First-principles data

According to DFT-PBEsol, Cs3ScF6 (Fm-3m) has a D_calc of 4.225 g/cm^3, a mean NN distance of 2.367 Å, a unit cell dimension a of 9.571 Å and an average Sc-site bond length (6 nearest neighbors) of 2.013 Å.

According to DFT-PBEsol, tetragonal Al₄CuIr₅ (P4/mmm, #123) has a theoretical energy gap of 0.0 eV.

According to DFT (r2SCAN), tetragonal Tl₆Pd (P4/mmm, #123) (fixed PdIn₆ cell) has a theoretical energy gap of 0.0 eV.

At the hybrid DFT (HSE06) level, Rb3TaSeTe3 (Cmc21) (Cm order with 40% unlike pairs) shows a theoretical energy gap of 2.3 eV.

At the DFT (r2SCAN) level, tetragonal Cu₃Mn₂Hf (P4/mmm, #123) (remark: doubtful) shows a maximum zone-centre vibrational frequency of the computational cell of 235.3 cm⁻¹.

At the HISS level, cubic NiV₆P (Pm3̄, #200) shows a theoretical energy gap of 0.0 eV.

At the DFT-PBEsol level, SrAg2Ga3 (P6/mmm) shows a compression modulus of 69 GPa.

According to r²SCAN+rVV10, CO₂-III (Cmce, #64) (external pressure of 2 GPa) has a mean atomic volume of 12 Å^3/atom. When CO2 (Pa-3) at ambient pressure is measured, the volume is 14.82 Å³/atom (150 K, diffraction).